Within PBEsol, SbGaP2 [P3m1] is found to have a volume of 23.9 Å³ per atom. zinc-blende ZnS [F-43m] (biaxial ε∥ = -2.4%, (001) plane) was studied in PET-OMat-S+D3(BJ) (machine-learned potential), where its volume equals 19.1 Å³ per atom. As measured, unstrained ZnS (F-43m) has a volume of 19.84 Å³/atom (diffraction). ZrSi2O6 [C2] (under uniaxial strain of -2% in the [100] direction) was studied in RPBE, where its volume equals 16.2 Å³ per atom. Within LDA, BePbSTe [R3m] is found to have a volume of 21.9 Å³ per atom.